DFT results

formula; symmetry; case; functional; remark; result; experiment
Ni₃Sb₂PBr; C2, monoclinic; +0.75% [100] uniaxial strain; DFT-PBEsol; -; volume 17.2 Å³/atom; -
Pb₄SnSe₅; I4/mmm, tetragonal; (001)-plane biaxial strain: +2%; PET-OMAD-S (machine-learned potential); -; "strain energy per atom 8.785 meV per atom; avg. in-plane stress (+ = tension) 2.377 GPa"; -
B₂AsSb; P-4m2, tetragonal; (001)-plane biaxial strain: +1%; DFT (LDA); without LO-TO splitting; maximum zone-center phonon frequency (no LO-TO splitting) 672 cm^-1; -
BaPd₂P₂; P4/mmm, tetragonal; -; revPBE; doubtful: it includes the strain energy of another functional's geometry; formation energy from the elements -0.77 eV atom⁻¹; -
ordered GaP₀.₈As₀.₂; R3m, rhombohedral; -; BLYP; -; calculated band gap Eg 1.29 eV; GaP0.8As0.2 (alloy, F-43m): band gap 2.06 eV (polycrystal, indirect, photovoltaic and luminescence)
ordered In₀.₅Al₀.₅N; Pmn2₁, orthorhombic; (001)-plane biaxial strain: -3%; PET-MAD-S 1.6 (machine-learned potential); -; volume 12.2 Å³/atom; -
RbMg2AsSe; I-4m2; on the lattice of RbCd2AsSe; DFT-PBE; doubtful; hole effective mass (harmonic mean over directions) 1.054 m_0; -
ordered AlSe₀.₇₅S₀.₂₅; -; two-dimensional crystal; PBE+D3(BJ); doubtful; hole effective mass (harmonic mean over directions) 2.629 m_0; -
In5P4As; R3m; -; GFN1-xTB (tight binding); without LO-TO splitting; maximum zone-center phonon frequency (no LO-TO splitting) 349 cm^-1; -
W₃TaS₄Se₄; P3m1, trigonal; (0001)-plane biaxial strain: +1.6%; LAK; -; electronic DOS in a window of about ±0.4 eV centered on the Fermi energy 0.180 states/eV per atom; -
BaSrZrSnO₆; F-43m, cubic; +3% [001] uniaxial strain; PET-OMat-S (machine-learned potential); -; "strain energy per atom 8.600 meV per atom; uniaxial stress (tension positive) 6.070 GPa"; -
ordered Ge₀.₁₂₅Si₀.₈₇₅; P-4m2, tetragonal; -; DFT-PBE; -; ΘD (elastic) 570.9 K; -
A15 Ta₃Sn; -; (001)-plane biaxial strain: -1.2%; DFT (LDA); -; electronic DOS in a window of about ±0.2 eV centered on the Fermi energy 1.134 states/eV per atom; -
ordered W₀.₅Mo₀.₅; Cmme, orthorhombic; -; DFT-PBE; -; lowest optical phonon frequency at Γ (imaginary shown as negative) 101.7 cm^-1; -
8H-carborundum; -; (10-10)-plane biaxial strain: -0.8%; GFN1-xTB (tight binding); -; hole effective mass (harmonic mean over directions) 0.940 m_0; unstrained SiC (4H, P63mc): hole mass 1 m_e (density-of-states)
Ga4Al3As7; Cm; -; DFT (LDA); -; calculated direct band gap 1.059 eV; -
zirconium thallium carbide MAX phase; -; (11-20)-plane biaxial strain: +1.5%; DFT-PBEsol; -; "electronic DOS in a window of about ±0.2 eV centered on the Fermi energy 0.290 states/eV per atom; strain energy per atom 6.266 meV per atom; avg. in-plane stress (+ = tension) 3.984 GPa"; -
β-stannous sulfide; -; -; rev-vdW-DF2; doubtful; hole effective mass (harmonic mean over directions) 0.133 m_0; SnS (orthorhombic, Pnma): hole mass 0.95 m_e (density-of-states)
ordered EuCd₀.₅Zn₀.₅; P4/mmm, tetragonal; at 2 gigapascals; DFT-PBEsol; -; "cell length a 3.652 Å; c-axis lattice parameter 7.457 Å; theoretical density 8.041 g/cm3; mean NN distance 3.152 Å; minimum first-shell coordination distance d_min of Cd 3.255 Å; maximum first-shell Cd–neighbour separation r_max 3.729 Å"; -
WPCl; -; sheet; DFT-PBEsol; without LO-TO splitting; maximum zone-center phonon frequency (no LO-TO splitting) 404 cm^-1; -
PbZn3Se2Te2; Cm; -2.4% biaxial strain in the (010) plane; DFT-PBEsol; -; calculated band gap Eg 0.73 eV; -
Bi₂Se₃ (bismuth triselenide); Pnma, orthorhombic; (010)-plane biaxial strain: -2.4%; PBE+D3(BJ); -; volume 26.6 Å³/atom; unstrained Bi2Se3 (Pnma): volume 28.11 Å³/atom (diffraction)
NbPt₃Se₈; P2/m, monoclinic; -; PBE+D3(BJ); -; "theoretical density 8.722 g/cm3; mean NN distance 2.537 Å; cell length a 5.340 Å; b lattice parameter 3.692 Å; c-axis lattice parameter 12.65 Å; angle β between the conventional lattice vectors a and c 90.65 °"; -
Mn₂Ni₄TlGa; R-3m, rhombohedral; -; DFT-PBEsol; -; "electronic DOS in a window of about ±0.2 eV centered on the Fermi energy 0.636 states/eV per atom; spin polarisation near the Fermi level -22.85 %; largest on-site spin moment 3.383 Bohr magnetons"; -
ordered Mg₀.₅Zn₀.₅O; P-3m1, trigonal; +2.4% [11-20] uniaxial strain; DFT-PBEsol; without LO-TO splitting; maximum zone-center phonon frequency (no LO-TO splitting) 633 cm^-1; -
ordered BaZr₀.₅Ti₀.₅O₃; Fm-3m, cubic; -; DFT-PBEsol; -; "polycrystalline shear modulus in the Voigt-Reuss-Hill approximation 105.4 GPa; Hill Young's modulus EH 262.4 GPa; C11 317.1 GPa; C12 98.27 GPa; C44 102.8 GPa"; -
ordered In₀.₂Ga₀.₈N; I-4m2, tetragonal; -; PET-OMAD-S+D3(BJ) (machine-learned potential); -; lowest optical phonon frequency at Γ (imaginary shown as negative) 90.62 cm^-1; -
ordered PbS₀.₇₅Se₀.₂₅; Pmmm, orthorhombic; (001)-plane biaxial strain: -3.6%; DFT-r2SCAN; -; "cell length a 4.108 Å; b lattice parameter 5.811 Å; c-axis lattice parameter 8.771 Å; theoretical density 7.961 g/cm3; mean NN distance 2.906 Å; minimum first-shell coordination distance d_min of S 2.906 Å"; -
ordered Hf₀.₅Ti₀.₅Si₂; Amm2, orthorhombic; -1.2% [100] uniaxial strain; PET-OMat-S (machine-learned potential); -; "strain energy per atom 1.469 meV per atom; uniaxial stress (tension positive) -2.517 GPa"; -
L12 Fe₃Ga; -; AFM, alternating (111) planes; DFT-PBE; -; "theoretical density 8.199 g/cm3; mean NN distance 2.523 Å"; -
FeCoPdCu; Pmmm, orthorhombic; -; DFT-PBEsol; -; volume 12.1 Å³/atom; -
WMo₂VTe₈; Pm, monoclinic; -; DFT-PBE; -; electronic DOS in a window of about ±0.4 eV centered on the Fermi energy 0.359 states/eV per atom; -